Computed values

Calculations on SnSi3O8 (C2) (-2.4% (001) biaxial strain) with mBJ yield a calculated minimum direct band gap of 5.654 eV.
With GW (G0W0 from PBE), we obtain for ScGaAl2N4 (Pm) a calculated minimum direct band gap of 4.416 eV.
With HSE06@PBE, we obtain for SnS2 (Fd-3m) (+1% biaxial strain in the (001) plane) a calculated minimum direct band gap of 2.025 eV. In the lab, unstrained SnS2 (P-3m1) shows a smallest direct gap of 2.88 eV (optical measurement).
Calculations on In4S5Se (C2) ([100] axis strained by +1%, remaining dimensions unchanged) with DFT (LDA) (remark: doubtful: the gap is so narrow that the bands may be crossed or inverted) yield a calculated minimum direct band gap of 0.265 eV.
With DFT-PBEsol, we obtain for LiZnN (F-43m) a calculated minimum direct band gap of 0.856 eV. Experimentally, LiZnN (F-43m) has a band gap of 1.91 eV (at an unstated temperature).
Calculations on Zn4SSe2Te (I-4) (+0.75% uniaxial strain along [100]) with HSE06@PBE yield a calculated minimum direct band gap of 2.048 eV.
Calculations on rock-salt lead(II) telluride with PBE+SOC yield a calculated minimum direct band gap of 0.170 eV. In experiments on it, the smallest direct gap is 0.32 eV (rocksalt, 300 K, direct).
Calculations on 6H-ZnS (P63mc) (started as P63mc) with HSEsol yield a calculated minimum direct band gap of 3.261 eV. As measured, it has a band gap of 3.84 eV (6H).
With DFT-HSE06, we obtain for BeZnSeTe (P3m1) a calculated minimum direct band gap of 2.024 eV.
Calculations on SnHf3O8 (P3m1) (+1.5% (0001) biaxial strain) with DFT (LDA) yield a calculated minimum direct band gap of 3.780 eV.
With HSE06@PBE, we obtain for a two-dimensional structure of InSbSeTe2 (remark: doubtful: the step to a band edge, which was taken from another method's bands, may not hold here) a calculated minimum direct band gap of 0.458 eV.
Calculations on Hf2ZrTiO8 (Cmm2) with DFT-HSE06 yield a calculated minimum direct band gap of 4.145 eV.
Calculations on tetragonal PbTiO3 (P4mm) with GW (G0W0 from LDA) yield a calculated minimum direct band gap of 3.777 eV.
Calculations on a two-dimensional structure of InBiPBr (+4% in-plane biaxial strain) with DFT-HSE06 (remark: doubtful: the gap is so narrow that the bands may be crossed or inverted) yield a calculated minimum direct band gap of 0.097 eV.
Calculations on AlB3N2P2 (Pmm2) with PBE+D3(BJ) yield a calculated minimum direct band gap of 1.190 eV.
With HSE06@PBE, we obtain for LaBi3O8 (Cm) (+4.5% (100) biaxial strain, out-of-plane dimension fixed) a calculated minimum direct band gap of 1.987 eV.
Calculations on RuSi (F-43m) with DFT-HSE06 (remark: doubtful: the step to a band edge, which was taken from another method's bands, may not hold here) yield a calculated minimum direct band gap of 0.558 eV. In the lab, RuSi (P213) shows a band gap of 0.31 eV (activated resistivity).
Calculations on MgZnAl4O8 (F-43m) with DFT-PBEsol yield a calculated minimum direct band gap of 4.421 eV.
Calculations on Ti2ZrO6 (Immm) with mBJ yield a calculated minimum direct band gap of 2.799 eV.
Calculations on ScInN2 (P4/mmm) (+2% uniaxial strain along [001]) with HSE03 yield a calculated minimum direct band gap of 1.847 eV.
Calculations on RbPb2PBr2 (P-6m2) with HSE06@PBE yield a calculated minimum direct band gap of 0.581 eV.
With DFT-PBEsol, we obtain for In2Al3As5 (C2) (-1% biaxial strain in the (001) plane) a calculated minimum direct band gap of 0.986 eV.
Calculations on ScAlN2 (P3m1) (at a pressure of 20 GPa) with DFT-r2SCAN yield a calculated minimum direct band gap of 2.846 eV.
With DFT-PBEsol, we obtain for PbTi2SnO6 (P4mm) (+0.75% (110) biaxial strain) a calculated minimum direct band gap of 2.076 eV.
With LDA+U, we obtain for scheelite-type yttrium arsenate (I41/a) a calculated minimum direct band gap of 3.823 eV.
With HSEsol, we obtain for a two-dimensional structure of Hf3SnS8 (lattice parameters set to SnPt3S8 values) a calculated minimum direct band gap of 0.837 eV.
Calculations on ferroelectric lithium tantalate (initial space group Cc) with DFT-PBEsol yield a calculated minimum direct band gap of 3.704 eV. When LiTaO3 (R3c) is measured, the smallest direct gap is 4.9 eV (298 K).
Calculations on cubic boron phosphide (under uniaxial strain of -1.5% in the [111] direction) with GW (G0W0 from PBE) yield a calculated minimum direct band gap of 4.147 eV. In experiments on BP (F-43m), the smallest direct gap is 4.25 eV (film, photo- and electroreflectance).
With HSE06@PBE, we obtain for Pb2ZrSnO6 (Amm2) (-2.25% (100) biaxial strain) a calculated minimum direct band gap of 3.313 eV.
With GW (G0W0 from LDA), we obtain for c-boron nitride (-1% (001) biaxial strain) a calculated minimum direct band gap of 10.97 eV. Experimentally, BN (hexagonal (layered), P63/mmc) has a smallest direct gap of 6.42 eV (film, 300 K, photocurrent excitation spectroscopy).
With GW (G0W0 from LDA), we obtain for lithium chloride (P63mc) (under uniaxial strain of -0.8% in the [0001] direction) a calculated minimum direct band gap of 8.790 eV. Experimentally, unstrained LiCl (Fm-3m) has a band gap of 9.5 eV (approximate, exciton absorption not clearly separated, optical absorption).
Calculations on HfSnS2Se2 (P3m1) (-1.5% biaxial strain in the (0001) plane) with DFT (LDA) yield a calculated minimum direct band gap of 0.987 eV.